Simulation summary

Compound	Symmetry	Case	Method	Remark	Result	expt.
NiAlS₂	I2₁2₁2₁, no. 24	-	r2SCAN	-	vibrational free energy at 50 K 48 meV/atom; vibrational free energy at 100 K 45 meV/atom; vibrational free energy at 200 K 32 meV/atom; vibrational free energy at 298 K 10 meV/atom; vibrational free energy at 600 K -98 meV/atom; vibrational free energy at 1000 K -298 meV/atom	-
ZnInON	Pmc2₁, no. 26	-	r2SCAN	-	elastic stiffness constant C11 216 GPa; elastic stiffness constant C12 105 GPa; elastic stiffness constant C13 102 GPa; elastic stiffness constant C22 182 GPa; elastic stiffness constant C23 91.3 GPa; elastic stiffness constant C33 219 GPa	-
Mg₂CrNb₂O₈	C2/c, no. 15	-	r²SCAN+U	-	spontaneous polarisation 0.0 μC cm⁻²	-
Bi(SO3)F	P21/m	electrons	r²SCAN + SOC	-	maximum PF/τ at 300 K 8.4 ×10¹⁰ W/(m K² s); maximum PF/τ at 600 K 24 ×10¹⁰ W/(m K² s); maximum PF/τ at 900 K 40 ×10¹⁰ W/(m K² s)	-
BeCdSn2As4	I-4	-	r²SCAN + SOC	The undoped crystal's own electrons and holes change the coefficient by 10 μV/K or more up to 10¹⁸ per cm³ at 600 K and up to 10¹⁹ at 900 K, and the second set's often at heavier doping and lower temperature too. Those values, of which some even have their sign reversed, hang on the gap, and on giving electrons and holes the same relaxation time. r2SCAN usually makes a gap too narrow. HSE06 gives these bands a gap of 0.77 eV	intrinsic charge-carrier density (ni, 300 K) 4.1e+14 cm^-3; intrinsic charge-carrier density (ni, 600 K) 1.2e+17 cm^-3; intrinsic charge-carrier density (ni, 900 K) 1.5e+18 cm^-3	-
Cu₂SiTe₂Se	Cmc2₁, no. 36	-	r2SCAN	-	mean Cu on-site force constant 67 N/m; mean Si on-site force constant 167 N/m; mean Te on-site force constant 139 N/m; mean Se on-site force constant 120 N/m	-
SnSb₂Te₄	R3̄m, no. 166	electrons in the conduction band	HSE06 + SOC	-	S (900 K, doping 1e+18 cm⁻³) 70 uV/K; S (900 K, doping 1e+19 cm⁻³) -52 uV/K; S (900 K, doping 1e+20 cm⁻³) -183 uV/K; S (900 K, doping 1e+21 cm⁻³) -132 uV/K	-
palladium diselenide	C2/c, no. 15	-	r²SCAN + SOC	The undoped crystal's own electrons and holes change the coefficient by 10 μV/K or more up to 10¹⁹ per cm³ at 300 K, up to 10²⁰ at 600 K and up to 10²¹ at 900 K, and the second set's often at heavier doping and lower temperature too. Those values, of which some even have their sign reversed, hang on the gap, and on giving electrons and holes the same relaxation time. r2SCAN usually makes a gap too narrow. HSE06 gives these bands a gap of 0.71 eV	intrinsic conductivity per unit relaxation time (σ/τ) at T = 300 K 0.46 ×10¹⁸ per Ω m s; intrinsic conductivity per unit relaxation time (σ/τ) at T = 600 K 5.4 ×10¹⁸ per Ω m s; intrinsic conductivity per unit relaxation time (σ/τ) at T = 900 K 15 ×10¹⁸ per Ω m s	-
FeAs₄	C2/m, no. 12	mobile holes (h⁺)	r²SCAN + SOC	The undoped crystal's own electrons and holes change the coefficient by 10 μV/K or more up to 10¹⁸ per cm³ at 300 K, up to 10¹⁹ at 600 K and up to 10²⁰ at 900 K, and the second set's often at heavier doping and lower temperature too. Those values hang on the gap, and on giving electrons and holes the same relaxation time. r2SCAN usually makes a gap too narrow. HSE06 gives these bands a gap of 0.66 eV	S (600 K, doping 1e+18 cm⁻³) 134 uV/K; S (600 K, doping 1e+19 cm⁻³) 254 uV/K; S (600 K, doping 1e+20 cm⁻³) 145 uV/K; S (600 K, doping 1e+21 cm⁻³) 67 uV/K	-
Sr₃InP₃	Pnma, no. 62	electrons in the conduction band	r²SCAN + SOC	-	S (900 K, doping 1e+18 cm⁻³) -579 uV/K; S (900 K, doping 1e+19 cm⁻³) -387 uV/K; S (900 K, doping 1e+20 cm⁻³) -198 uV/K; S (900 K, doping 1e+21 cm⁻³) -47 uV/K	-
ThCr2Si2-type LaNi₂As₂	-	-	r2SCAN	-	formation enthalpy -0.9 eV/atom	-
Ca2GaGeP	P21/m	-	HSE06 + SOC	-	ratio of electrical conductivity to relaxation time along the highest-conductivity axis at 300 K without doping 0.010 ×10¹⁸ per Ω m s; ratio of electrical conductivity to relaxation time along the highest-conductivity axis at 600 K without doping 0.74 ×10¹⁸ per Ω m s; ratio of electrical conductivity to relaxation time along the highest-conductivity axis at 900 K without doping 3.8 ×10¹⁸ per Ω m s; undoped σ/τ along the second-best conducting axis at 300 K 0.0022 ×10¹⁸ per Ω m s; undoped σ/τ along the second-best conducting axis at 600 K 0.14 ×10¹⁸ per Ω m s; undoped σ/τ along the second-best conducting axis at 900 K 0.66 ×10¹⁸ per Ω m s	-
rhombohedral neodymium aluminate	-	calculated at 300 K	r2SCAN	-	cubic force at classical thermal amplitudes (% of harmonic) 12; percentage share of four-phonon interactions in the scattering of heat-conducting phonons 11; off-diagonal contribution to lattice thermal conductivity in percent 8	-
zinc orthostannate	P4₁22, no. 91	-	r2SCAN	-	temperature derivative of the energy gap at 300 K -0.69 meV/K; band gap ZPR -411 meV; band-gap renormalisation ΔEg at T = 300 K -520 meV; Eg(300 K) − Eg(0 K) -109 meV; average electronic permittivity εel 4.10	Zn2SnO4 (Fd-3m): electronic permittivity 4.06 (film, optical reflectance)
Sr2GeO4	Pna21	-	r2SCAN	signs depend on the cell's orientation	second-order NLO tensor element d31 0.12 pm/V; second-order NLO tensor element d32 -0.04 pm/V; second-order NLO tensor element d33 -0.04 pm/V	-
PtSnS	Pca2₁, no. 29	-	r2SCAN	-	elastic stiffness constant C44 57.3 GPa; elastic stiffness constant C55 55.8 GPa; elastic stiffness constant C66 58.4 GPa	-